DFT results

CdCl2 (cadmium chloride), Se on the Cl site (Se_Cl) in a sheet, 1 in 24 | DFT (PBEsol) (remark: doubtful) | electron affinity 6.82 eV
(110) thortveitite-type indium disilicate surface, 5.1 Å film | HSE06@PBE | electron affinity 4.51 eV
Sn2GeS2Se4, sheet | hybrid DFT (HSE06) (remark: doubtful) | electron affinity 5.03 eV
(10-10) wurtzite gallium nitride surface (space group No. 186), 5.6 Å film | DFT-LDA | electron affinity 4.31 eV; vs observed: electron affinity = 4.06 eV ((10-10) face, scanning tunnelling spectroscopy in vacuum)
(110) chalcopyrite lithium indium telluride surface, 9.2 Å film | HSE06@PBE | electron affinity 3.70 eV
SnBiSbTe4 (space group R3m), sheet, 2 layers | rev-vdW-DF2 (remark: doubtful) | electron affinity 4.60 eV
SSeZr (space group No. 156), two-dimensional (2D) nanosheet, 2 layers | PBE+D3(BJ) (remark: doubtful) | electron affinity 5.20 eV
(11-20) trigonal lithium niobate surface, 5.1 Å film | DFT-LDA | electron affinity 3.38 eV; vs observed: LiNbO3 (R3c): electron affinity = 1.5 eV
RbKCu2O4 (space group Amm2), (010) surface, 7.0 Å film | PW91 | electron affinity 3.56 eV
(11-20) ordered In0.5Al0.5P0.5As0.5 surface (space group No. 160), 8.2 Å film | DFT-LDA | electron affinity 4.21 eV
In2AlN3 (space group Imm2), (010) surface, 15.2 Å film | revTPSS | electron affinity 4.46 eV
(11-20) CaMgS2 surface (space group No. 166), 3.8 Å film | DFT (PBEsol) | electron affinity 2.43 eV
(110) ClCsITl surface (space group No. 99), 10.2 Å film | DFT-LDA | electron affinity 2.48 eV
AgAlCl4 (silver tetrachloroaluminate) (space group No. 12), two-dimensional (2D) nanosheet, 1 layer | HSE06@PBE | electron affinity 2.81 eV
Bi2O2Te (space group I4/mmm), (101) surface, 7.6 Å film | DFT (PBE) | electron affinity 3.08 eV
BN (boron nitride) (space group No. 187), two-dimensional (2D) nanosheet, 4 layers | PBE0@PBE (remark: doubtful) | electron affinity 0.68 eV; vs observed: BN (cubic, F-43m): electron affinity = -0.3 eV